Calculations on HfTa5N6 (P-6m2, hexagonal) with DFT-PBEsol yield a volume of 10.6 Å³ per atom.

Calculations on V2MoCu (Fm-3m) with r2SCAN+SOC yield a volume of 13.5 Å³ per atom.

Calculations on AgCaAsS4 (I-4, tetragonal) with DFT (r2SCAN) yield a volume of 25.4 Å³ per atom.

With rev-vdW-DF2, we obtain for CaRh3Ga2 (P6/mmm, hexagonal) a volume of 17.2 Å³ per atom.

Calculations on V2W3 (R-3m, rhombohedral) with DFT (r2SCAN) yield a volume of 14.8 Å³ per atom.

With DFT-PBEsol, we obtain for chalcopyrite MgSiAs2 (I-42d) a volume of 23.4 Å³ per atom.

With hybrid DFT (HSE06), we obtain for Cd2SeTe (P3m1) a volume of 32.1 Å³ per atom.

With HSEsol, we obtain for Ti3VNiZn (Imm2, orthorhombic) (remark: doubtful: it relaxed to a cell whose proportions differ from the given one's by over 8%) a volume of 14.3 Å³ per atom.

With DFT (r2SCAN), we obtain for SrCaIr4Ge4 (Cmmm, orthorhombic) ((001) in-plane biaxial strain of +1.5%) a volume of 18.9 Å³ per atom.

Calculations on Sc2Au3Ag (P4mm, tetragonal) with SCAN+rVV10 yield a volume of 17.9 Å³ per atom.

Calculations on ScIn2AlN4 (Cmmm, orthorhombic) (under 3 GPa pressure) with DFT-PBEsol yield a volume of 11.1 Å³ per atom.

With vdW-DF2, we obtain for Ba2LaTaO6 (R-3, rhombohedral) ((0001) in-plane biaxial strain of -3%) a volume of 16.8 Å³ per atom.

Calculations on Hg4SSe2Te (I-42m, tetragonal) with DFT (r2SCAN) yield a volume of 30.0 Å³ per atom.

With DFT-PBEsol, we obtain for LiVF6 (C2/m) (+1.2% uniaxial strain along [001]) a volume of 13.6 Å³ per atom.

Calculations on tetragonal AISe (uniaxial strain ε = -3% along [110]) with DFT (r2SCAN) yield a volume of 27.8 Å³ per atom. Measurements on unstrained AgInSe2 (I-42d) find a volume of 27.00 Å³/atom (diffraction).

With GFN1-xTB (tight binding), we obtain for SnSi2 (I4_1/amd, tetragonal) a volume of 25.0 Å³ per atom.

Calculations on InGa5Bi6 (P3m1, trigonal) ((0001) in-plane biaxial strain of -2%) with DFT-PBEsol yield a volume of 32.0 Å³ per atom.

With PET-OMAD-S (machine-learned potential), we obtain for SrSn4Se5 (Immm, orthorhombic) (uniaxial strain ε = -2% along [010]) a volume of 26.7 Å³ per atom.

Calculations on MgLaCoAl2 (P4/mmm, tetragonal) with DFT (r2SCAN) yield a volume of 19.9 Å³ per atom.

Calculations on Lu2PdAg (P4/mmm, tetragonal) (uniaxial strain ε = +1.5% along [110]) with MACE-MPA-0 (machine-learned potential) yield a volume of 21.7 Å³ per atom.

With DFT (r2SCAN), we obtain for Cs4GaI5 (I4, tetragonal) a volume of 54.9 Å³ per atom.

With r2SCAN+D3(BJ)-ATM, we obtain for BaAuBSe3 (C2/m, monoclinic) (under 6 GPa pressure) a volume of 22.4 Å³ per atom.

Calculations on WSn3S5Se3 (Pm, monoclinic) with BEEF-vdW (remark: doubtful: it relaxed to a cell whose proportions differ from the given one's by over 8%) yield a volume of 26.4 Å³ per atom.

With DFT-PBEsol, we obtain for fcc elemental lead a volume of 30.1 Å³ per atom. When it is measured, the volume is 30.32 Å³/atom (diffraction).

Calculations on Mg3BN3 (P4/mmm) (at 5 GPa) with B1WC yield a volume of 10.1 Å³ per atom. When Mg3BN3 (P63/mmc) at ambient pressure is measured, the volume is 12.46 Å³/atom (diffraction).

Calculations on InGa2NAs2 (Cm) with PET-OMAD-S (machine-learned potential) yield a volume of 19.7 Å³ per atom.

With HSE12s, we obtain for Cs2RbInF4 (P2/m, monoclinic) a volume of 24.7 Å³ per atom.

Calculations on Hf4CN3 (P-3m1, trigonal) with DFT-PBEsol yield a volume of 11.6 Å³ per atom.

Calculations on ordered Mg0.5Hg0.5O (R-3m, rhombohedral) (under 12 GPa pressure) with MS0 yield a volume of 12.1 Å³ per atom.

Calculations on Ru3Ga (Fm-3m, cubic) with hybrid DFT (HSE06) yield a volume of 13.9 Å³ per atom.

Calculations on NbAu (P4/mmm, tetragonal) with vdW-DF-C09 yield a volume of 17.1 Å³ per atom.

With hybrid DFT (HSE06), we obtain for ordered Sn1.5Si1.5Pb (Amm2, orthorhombic) a volume of 30.2 Å³ per atom.